With DFT (r2SCAN), we obtain for a gamma-titanium aluminide(101) slab a work function of 4.36 eV.
With DFT (r2SCAN), we obtain for a MgZn2-type BaMg2(11-22) slab a work function of 2.74 eV.
Calculations on the (111) surface of V2MoRe [Fm-3m] with DFT (r2SCAN) yield a work function of 3.83 eV.
Calculations on a Co3GeSn5(010) slab [C2/m, monoclinic] with DFT (r2SCAN) yield a work function of 4.51 eV.
Calculations on a NbTa2Te6(20-1) slab [C2/m, monoclinic] with vdW-DF3-opt2 yield a work function of 5.03 eV.
With DFT (r2SCAN), we obtain for the (211) surface of Nb [Im-3m] a work function of 3.81 eV. Measurements on the (211) surface of Nb (Im-3m) find a work function of 4.45 eV ((211) face).
With DFT (r2SCAN), we obtain for a CuInPt2(111) slab [P4/mmm, tetragonal] a work function of 4.86 eV.
Calculations on a GaNi2Ta(211) slab [Fm-3m, cubic] (without spin polarization) with DFT (r2SCAN) yield a work function of 4.44 eV.
Calculations on the (210) surface of CsCl-type RuSi [Pm-3m] with DFT (r2SCAN) yield a work function of 4.72 eV.
Calculations on an AlMgPd(110) slab [Imma, orthorhombic] with DFT (r2SCAN) yield a work function of 4.17 eV.
Calculations on a GeTa2(001) slab [Pnma, orthorhombic] with DFT (r2SCAN) yield a work function of 4.41 eV.
With DFT (r2SCAN), we obtain for the (100) surface of Rh3SnBi2 [Cmcm] a work function of 4.55 eV.
With DFT (r2SCAN), we obtain for a Hg3SbSr4(314) slab [I4/mmm, tetragonal] a work function of 2.74 eV.
With DFT (r2SCAN), we obtain for the (201) surface of Hf2Nb2C3 [C2/m] a work function of 3.52 eV.
With DFT (r2SCAN), we obtain for an AlCu2Zn(110) slab [Pmm2, orthorhombic] a work function of 4.62 eV.
Calculations on the (31-1) surface of Ti2V2C3 [C2/m] with DFT (PBEsol) yield a work function of 4.21 eV.
Calculations on an Au5Ge3La2(120) slab [Ibam, orthorhombic] with DFT (r2SCAN) yield a work function of 4.13 eV.
Calculations on an In3Se2Te2(201) slab [C2/m, monoclinic] with r2SCAN+rVV10 yield a work function of 4.45 eV.
Calculations on an Ag4CdTb(110) slab [F-43m, cubic] with DFT (r2SCAN) yield a work function of 4.04 eV.
Calculations on an As3Te4(10-17) slab [R-3m, rhombohedral] with DFT (LDA) yield a work function of 4.61 eV.
With DFT (r2SCAN), we obtain for a BPt2Y(11-20) slab [P6222, hexagonal] a work function of 3.96 eV.
With r2SCAN+rVV10, we obtain for a NbRhTe5(010) slab [Cmcm, orthorhombic] a work function of 5.07 eV.
Calculations on a MnP-type platinum silicide(111) slab with r2SCAN+rVV10 yield a work function of 5.19 eV. Measurements on PtSi (Pnma) find a work function of 5.4 eV (approximate mid-value of reported values).
With DFT (PBEsol), we obtain for a BLa2Pt4(10-2) slab [P21/m, monoclinic] a work function of 3.35 eV.